{"compound": "orthorhombic AlF6LiZn", "space_group": "Cmmm, no. 65", "method": "HSE06", "calculated least direct gap [eV]": 8.28}
{"compound": "KLaS2", "space_group": "R-3m", "method": "HSE06", "calculated least direct gap [eV]": 3.81}
{"compound": "cubic F6KKr2P", "space_group": "Fm-3m, no. 225", "method": "HSE06", "calculated least direct gap [eV]": 8.92}
{"compound": "trigonal Al2As2O7Rb2", "space_group": "P-3m1, no. 164", "method": "r2SCAN", "calculated least direct gap [eV]": 4.84}
{"compound": "trigonal KNa3P4Th2", "space_group": "P-3m1, no. 164", "method": "HSE06", "calculated least direct gap [eV]": 2.27}
{"compound": "rhombohedral ordered Cd0.6Zn0.4Cl2", "space_group": "R-3m, no. 166", "method": "HSE06", "calculated least direct gap [eV]": 3.76}
{"compound": "trigonal As2Au3K3", "space_group": "P-3m1, no. 164", "method": "HSE06", "calculated least direct gap [eV]": 2.35}
{"compound": "orthorhombic BiIO4Pb3", "space_group": "Cmcm, no. 63", "method": "HSE06+D3", "calculated least direct gap [eV]": 2.51, "density [g/cm³]": 9.26, "energy above competing phases [meV/atom]": 2}
{"compound": "antifluorite K2PtCl6", "space_group": "Fm-3m", "method": "HSE06", "calculated least direct gap [eV]": 3.11}
{"compound": "cubic BaLa2O4", "space_group": "Fd-3m, no. 227", "method": "PBE", "calculated least direct gap [eV]": 3.52}
{"compound": "rhombohedral B6CeCs2O12", "space_group": "R-3, no. 148", "method": "HSE06", "calculated least direct gap [eV]": 4.11}
{"compound": "orthorhombic In2O10Te2Zn", "space_group": "Pbcn, no. 60", "method": "HSE06+D3", "calculated least direct gap [eV]": 2.80, "density [g/cm³]": 6.89, "energy above competing phases [meV/atom]": 27}
{"compound": "trigonal LiTe2Y", "space_group": "P3m1, no. 156", "method": "HSE06", "calculated least direct gap [eV]": 2.96}
{"compound": "rhombohedral dysprosium aluminate", "space_group": "R-3c, no. 167", "method": "HSE06", "remark": "4f levels left out", "calculated least direct gap [eV]": 7.08}
{"compound": "rhombohedral CCl2Sc2", "space_group": "R-3m, no. 166", "method": "HSE06", "calculated least direct gap [eV]": 2.02}
{"compound": "CuAu-ordered GaAs0.5P0.5", "method": "HSE06", "calculated least direct gap [eV]": 2.00, "expt.": "GaAs0.5P0.5 (alloy, F-43m): smallest direct gap 2.04 eV (polycrystal, 1e+17 carriers per cm³, 300 K, electroreflectance)"}
{"compound": "Ba5W2O11", "space_group": "C2/m", "method": "HSE06", "calculated least direct gap [eV]": 4.26}
{"compound": "monoclinic lead metavanadate", "space_group": "C2/m, no. 12", "method": "r2SCAN+U", "calculated least direct gap [eV]": 2.04, "expt.": "PbV2O6 (Pnma): band gap 2.6 eV"}
{"compound": "HfTe3O8", "space_group": "Ia-3", "method": "PBE0", "calculated least direct gap [eV]": 6.05, "density [g/cm³]": 6.12}
{"compound": "NaPaO3", "space_group": "R-3", "method": "HSE06", "calculated least direct gap [eV]": 5.40}
{"compound": "Sc2O2Se", "space_group": "P-3m1", "method": "HSE06", "calculated least direct gap [eV]": 2.93}
{"compound": "SrCeCu2O4", "space_group": "C2/c", "method": "HSE06", "calculated least direct gap [eV]": 2.74}
{"compound": "trigonal Br6Na3Sc", "space_group": "P-31c, no. 163", "method": "HSE06", "calculated least direct gap [eV]": 4.87, "density [g/cm³]": 3.20, "energy above competing phases [meV/atom]": 0}
{"compound": "orthorhombic lanthanum oxyhydride", "space_group": "Pnma, no. 62", "method": "HSE06", "calculated least direct gap [eV]": 5.28}